Simulation summary

formula; space group; system; functional; remark; result; experiment
tetragonal YRu2AlSi; I4mm; -; AM05; -; density of electronic states g(E) within roughly 0.2 eV on either side of the Fermi level 0.398 states/eV per atom; -
AuGeP; P3m1; -; PET-OMat-S (machine-learned potential); -; "Voigt–Reuss–Hill shear modulus 27.05 GPa; Young's modulus (Voigt–Reuss–Hill average) 74.33 GPa; elastic stiffness c11 128.5 GPa; elastic stiffness c12 70.77 GPa; elastic stiffness c13 89.86 GPa; elastic stiffness c33 130.3 GPa"; -
WH; P63/mmc; -4.5% biaxial strain in the (0001) plane; DFT (LDA); -; "density of electronic states g(E) within roughly 0.2 eV on either side of the Fermi level 0.399 states/eV per atom; average Fermi velocity 5.120 10⁵ m/s; total energy per atom referenced to zero strain 72.98 meV per atom; ⟨σ_∥⟩ (tension positive) -32.72 GPa"; -
rhombohedral caesium iodate; R3m; -; PET-OMAD-S (machine-learned potential); -; average volume per atom 19.5 Å^3/atom; volume = 20.37 Å³/atom (296 K, diffraction)
tetragonal TiNbO4; I-4m2; -; r2SCAN-L; -; computed E_g 0.00 eV; -
rhombohedral SrPt2Al; R-3m; -; DFT-PBEsol; -; ΔH_f -0.85 eV atom⁻¹; -
GeSi6C; P3m1; +0.5% biaxial strain in the (0001) plane; hybrid DFT (HSE06); -; wavenumber of the lowest-lying optical phonon at the Brillouin zone centre (negative if imaginary) 67.97 cm-1; -
quaternary Heusler CrFeCoGa; -; -; MGGAC; doubtful: the cells may be in different spin or electronic states, so their differences needn't come from the stated change; "density of electronic states g(E) within roughly 0.2 eV on either side of the Fermi level 1.103 states/eV per atom; average Fermi velocity 2.125 10⁵ m/s; spin polarisation in the vicinity of the Fermi level -25.32 %; maximum local spin moment 2.323 μ_B"; -
W3Ti; Pmm2; -; DFT (r2SCAN); doubtful; density of electronic states g(E) within roughly 0.2 eV on either side of the Fermi level 0.836 states/eV per atom; -
H-phase Ti2AlN; -; -; DFT (r2SCAN); -; wavenumber of the lowest-lying optical phonon at the Brillouin zone centre (negative if imaginary) 108.6 cm-1; -
ZnIn2GeN4; I-42m; -; TASK; -; computed minimum direct band gap 1.285 eV; -
cubic KRbNaInF6; F-43m; -; DFT-PBEsol; -; Debye temperature derived from elastic moduli 317.3 K; -
orthorhombic NbW2MoC4; Cmm2; -; mBEEF; -; density of electronic states g(E) within roughly 0.2 eV on either side of the Fermi level 0.364 states/eV per atom; -
rhombohedral InAlPAs; R3m; (0001)-plane biaxial strain: -0.5%; DFT (r2SCAN); without LO-TO splitting; top zone-centre optical mode 420 cm-1; -
tetragonal Cs2PdH4; P42/mnm; +1.2% [001] uniaxial strain; DFT (r2SCAN); without LO-TO splitting; top zone-centre optical mode 1866 cm-1; -
tetragonal CsNaCaH4; I4mm; -; PET-OMAD-S+D3(BJ) (machine-learned potential); -; average volume per atom 18.3 Å^3/atom; -